Simulation summary

α-PbO2-type germania
functional: mBEEF
V/N: 9.1 Å³/atom
experiment: GeO2 (P42/mnm): volume 9.22 Å³/atom (diffraction)

tetragonal RbFeIrAs<sub>2</sub> in I-4m2, tetragonal
functional: LDA
remark: doubtful
V/N: 20.1 Å³/atom

orthorhombic NbWPd<sub>2</sub> in Pmmm, orthorhombic
functional: SevenNet-0 (machine-learned potential)
ΔE<sub>f</sub>: -0.17 eV atom⁻¹

trigonal BeZn<sub>3</sub>Se<sub>3</sub>Te in P3m1, trigonal
functional: r2SCAN
remark: without LO-TO splitting
maximum zone-center phonon frequency (no LO-TO splitting): 511 cm^-1

trigonal BaLaZn<sub>2</sub>In<sub>2</sub> in P-3m1, trigonal
functional: r2SCAN
ΔE<sub>f</sub>: -0.53 eV atom⁻¹

Li₂TiI₆ in R3̄, #148
functional: LDA
ΔE<sub>f</sub>: -1.45 eV atom⁻¹

rhombohedral Mg<sub>2</sub>Zn<sub>5</sub>Te<sub>7</sub> in R3m, rhombohedral
functional: PET-OMat-S (machine-learned potential)
remark: without LO-TO splitting
maximum zone-center phonon frequency (no LO-TO splitting): 283 cm^-1

Rb2AuI in Fm-3m
functional: PBEsol
low-frequency dielectric constant: 8.4

Nb2MoPt in P4/mmm, on the lattice of Nb2MoCu
functional: SCAN
computed band gap: 0.00 eV

tetragonal Y<sub>3</sub>Ni<sub>2</sub>Au in P4/mmm, tetragonal, using the Y<sub>3</sub>Ni<sub>2</sub>Cu cell parameters
functional: HSE06
lowest zone-center optical phonon frequency (negative if imaginary): 49.14 cm^-1

orthorhombic Ag<sub>2</sub>Sc<sub>4</sub>BiAsSe<sub>4</sub> in C222, orthorhombic
functional: PBEsol
maximum phonon frequency at Γ (simulation cell): 275.4 cm^-1
alloy formation enthalpy from the I-4m2 parent compounds AgSc<sub>2</sub>AsSe<sub>2</sub> and AgSc<sub>2</sub>BiSe<sub>2</sub>: 0.229 meV atom⁻¹

tetragonal BaScNi<sub>2</sub>Si<sub>2</sub> in P4mm, tetragonal
functional: PBEsol
lowest zone-center optical phonon frequency (negative if imaginary): 98.49 cm^-1
phonon-limited basal-plane resistivity at room temperature: 40.67 μΩ cm
ρ<sub>c</sub> (phonon-limited, 300 K): 197.2 μΩ cm
λ<sub>e</sub>-ph: 0.452
electronic mean free path ℓ at room temperature: 3.144 nm

orthorhombic K<sub>5</sub>H<sub>4</sub>Br in Immm, orthorhombic
functional: HSE06
computed lowest direct bandgap: 4.647 eV

tetragonal LaLuCu<sub>2</sub>O<sub>2</sub>Se<sub>2</sub> in P4mm, tetragonal, uniaxially strained by -0.8% along [100]
functional: r²SCAN+D4
remark: without LO-TO splitting
maximum zone-center phonon frequency (no LO-TO splitting): 504 cm^-1

rock-salt ScS in Fm-3m
functional: PBEsol
V/N: 17.0 Å³/atom
experiment: volume 17.23 Å³/atom (diffraction)

trigonal BaInP in P3m1, trigonal
functional: PET-OMat-S (machine-learned potential)
V/N: 32.4 Å³/atom

Ta2TiW5 in Pmm2
functional: r²SCAN+SOC
V/N: 16.7 Å³/atom

Ag2ZnSnS4 in I-4, at 2 GPa
functional: HSE06
V/N: 22.6 Å³/atom

Na4HClBr2 in P2/m
functional: r²SCAN+D4
hole effective mass m<sub>h</sub>* harmonically averaged over directions: 2.291 mₑ

monoclinic KTlTeSe<sub>4</sub> in Cm, monoclinic
functional: r2SCAN
computed band gap: 0.91 eV

monoclinic Ca<sub>3</sub>NbVO<sub>8</sub> in Cm, monoclinic
functional: PBEsol
ΔE<sub>f</sub>: -2.90 eV atom⁻¹

tetragonal TaFePtPd in I-4m2, tetragonal, under biaxial strain of +2% in the (001) plane
functional: r2SCAN
computed band gap: 0.00 eV

orthorhombic Si<sub>3</sub>C in Imm2, orthorhombic, -4.5% biaxial (001) strain at constant perpendicular cell length
functional: Tersoff (force field)
lowest zone-center optical phonon frequency (negative if imaginary): 160.2 cm^-1

Cd₂O₂PbS₂Sr in P3m1, no. 156, cell parameters taken from SrPbZn₂O₂S₂
functional: HSE06
computed lowest direct bandgap: 3.276 eV